| Compound | Symmetry | Functional | Result | experiment |
|---|---|---|---|---|
| triclinic UPaCoS4 | P-1 | r2SCAN meta-GGA | formation energy -1.5 eV per atom | - |
| tetragonal TiCrGeO6 | P42nm | r2SCAN+U | calculated density 5.08 g/cm^3 | - |
| tetragonal Zn5Au2Co | I4/mmm | r2SCAN meta-GGA | stiffness matrix element C11 203 GPa; stiffness matrix element C12 54.3 GPa; stiffness matrix element C13 116 GPa; stiffness matrix element C33 139 GPa; stiffness matrix element C44 70.2 GPa; stiffness matrix element C66 14.3 GPa | - |
| CoIr3 | P4/mmm | r2SCAN meta-GGA | absorption cross section per unit volume of a small sphere in water from 400 to 700 nm 7.8 μm²/μm³; absorption cross section per unit volume of a small sphere in water from 700 to 1350 nm 2.0 μm²/μm³ | - |
| tetragonal AlPdCu2Se4 | I-42m | r2SCAN meta-GGA | bare intraband plasma frequency ħω_p 2.98 eV; lowest unscreened intraband plasma energy over electric-field directions 2.78 eV; position of the lowest plasmon resonance 2.20 eV; transparency bandwidth above the plasmon resonance 0.05 eV; plasmonic FOM (−Re ε/Im ε) at 633 nm 1.4; solar absorptance of an opaque sample 49 % | - |
| rhombohedral PdNi2Ge4 | R-3m | r2SCAN meta-GGA | avg. Bader charge (Ni) -0.30 e; avg. Bader charge (Pd) -0.38 e; avg. Bader charge (Ge) 0.24 e | - |
| AgMn7O12 | Im-3 | r2SCAN+U | formation energy -1.8 eV per atom | - |
| tetragonal InMg2Cs2Cl7 | I4/mmm | r2SCAN+rVV10 | conduction-band density-of-states effective mass 0.88 mₑ; effective density of states in the conduction band at 300 K 2.1e+19 per cm³; energy difference between the first and second conduction bands 0.23 eV; hole effective mass mh* 1.9 mₑ; DOS effective mass m*_DOS (holes) 4.0 mₑ; valence-band effective DOS at 300 K 2e+20 per cm³ | - |
| rhombohedral HfPu3Tl3S8 | R-3m | r2SCAN+rVV10 | Hf–S nearest-neighbor distance 2.57 Å; Pu–S nearest-neighbor distance 2.76 Å; Tl–S nearest-neighbor distance 3.19 Å | - |
| orthorhombic Si(NH3)2F4·2NH3 | Cmce | r2SCAN+rVV10 | bulk elastic modulus 21 GPa | - |
| Cu3CrS4 | I-42m | r2SCAN meta-GGA | Re(ε) at 633 nm 5.1; dielectric loss factor ε″ at 633 nm wavelength 7.3 | - |
| hexagonal Ta4GeC2S | P-6m2 | r2SCAN meta-GGA | zz component of the Ge electric-field-gradient tensor in its principal axis system -10.5 ×10²¹ V/m²; asymmetry parameter of the electric field gradient at Ge 0.00; unsigned quadrupole coupling constant (QCC) of Ge 49.9 MHz; Ge NQR frequency ν_NQR (highest line) 8.31 MHz; zz component of the C electric-field-gradient tensor in its principal axis system 0.22 ×10²¹ V/m²; asymmetry parameter of the electric field gradient at C 0.00 | - |
| monoclinic C12H19O4P | P21 | r2SCAN+rVV10 | H–O nearest-neighbor distance 1.01 Å; C–H nearest-neighbor distance 1.08 Å; NN C–C separation 1.39 Å; C–O nearest-neighbor distance 1.42 Å; P–O nearest-neighbor distance 1.50 Å | - |
| orthorhombic CuTmPr2S5 | Cmc21 | r2SCAN meta-GGA | effective mass of electrons 1.50 mₑ | - |
| tetragonal CuCaO2 | P4/mmm | r2SCAN meta-GGA | hydrostatic pressure coefficient of the energy gap -1.8 meV/GPa; theoretical band gap volume deformation potential 0.23 eV; theoretical hydrostatic deformation potential of the lowest direct gap (dE/d ln V) -0.72 eV; log-log slope of magnetic moment versus volume 0.24; bulk modulus B 127 GPa | bulk modulus 96 GPa |
| YCu2Sb2 | Cmcm | r2SCAN meta-GGA | Y 4d PDOS at EF (states/eV/Y atom) 0.31; Cu 3d PDOS at EF (states/eV/Cu atom) 0.064; Sb 5s PDOS at EF (states/eV/Sb atom) 0.026; Sb 5p PDOS at EF (states/eV/Sb atom) 0.22 | - |
| orthorhombic InPt2Ca6 | Immm | r2SCAN meta-GGA | stiffness matrix element C44 18.8 GPa; stiffness matrix element C55 17.8 GPa; stiffness matrix element C66 21.8 GPa | - |
| rhombohedral CsSeF6 | R-3m | r2SCAN meta-GGA | conduction-band density-of-states effective mass 4.7 mₑ; effective density of states in the conduction band at 300 K 2.5e+20 per cm³; energy offset of the next same-spin conduction band 0.05 eV; DOS effective mass m*_DOS (holes) 22 mₑ; valence-band effective DOS at 300 K 2.6e+21 per cm³; VB1–VB2 splitting in the spin channel of the VBM 0.00 eV | - |
| rhombohedral barium magnesium carbonate (BaMg(CO3)2) | R-3 | r2SCAN shifted to the HSE06 gap | static refractive index n(0) 1.64; electronic dielectric constant 2.70; 589 nm refractive index 1.66; Δn(λ → ∞) 0.163; birefringence (λ = 589 nm) 0.171; Abbe no. 69 | BaMg(CO3)2 (norsethite, R32): refractive index 1.515 (single crystal, at 589 nm, along c, natural) |
| tetragonal CuSrSb | I41md | r2SCAN+rVV10 | imaginary part of the dielectric constant due to interband transitions at 3 eV 9.3; imaginary part of the dielectric constant due to interband transitions at 5 eV 7.8 | - |
| trigonal TaCrYO6 | P-31c | r2SCAN+U | net magnetic moment μ 0.2 Bohr magnetons per atom | - |
| trigonal Li2RaMgP2O8 | P-3 | r2SCAN meta-GGA | energy above the convex hull 0.0 meV/atom; cohesive energy (E_coh) 5.39 eV per atom; calculated density 4.46 g/cm^3; heat of formation with spin-orbit effects included -2.834 eV per atom | - |
| triclinic C7H16N6O3 | P-1 | r2SCAN+rVV10 | mean atoms-in-molecules (AIM) basin volume for C 8.1 Å3; mean atoms-in-molecules (AIM) basin volume for H 4.1 Å3; mean atoms-in-molecules (AIM) basin volume for O 18.6 Å3; mean atoms-in-molecules (AIM) basin volume for N 13.6 Å3 | - |
| orthorhombic Ga4Se3 | Pnnm | r2SCAN with spin–orbit coupling | electronic band gap at the r2SCAN+SOC level 0.94 eV | - |